First-principles data

LaGeSbO6 (P312)
functional: HSE
calculated band gap: 5.52 eV

Be2ZnPo3 (Fdd2)
functional: r²SCAN
calculated band gap: 1.41 eV

GdYO2Te (I4mm)
functional: HSE
calculated band gap: 1.82 eV

sodium trioxovanadate(V) (Cc)
functional: HSE
calculated band gap: 3.41 eV
experiment: NaVO3 (C2/c): band gap 3.1 eV (powder, 295 K, diffuse reflectance)

K2Ge2O3 (I2_13)
functional: HSE
calculated band gap: 2.42 eV

TlTaW2Se6 (P-62m)
functional: HSE
calculated band gap: 1.25 eV

IrBO3 (P6_3/m)
functional: HSE
calculated band gap: 2.97 eV

CuHg2AlTe4 (I-42m)
functional: r²SCAN
calculated band gap: 0.45 eV

La3Au3Bi3As (R3c)
functional: HSE
calculated band gap: 0.82 eV

Hg2SnS2Br2 (P2_1/c)
functional: HSE
calculated band gap: 2.69 eV

BePdSe2 (P-4m2)
functional: HSE
calculated band gap: 1.05 eV

CdAu2SnS4 (Pmma)
functional: HSE
calculated band gap: 0.81 eV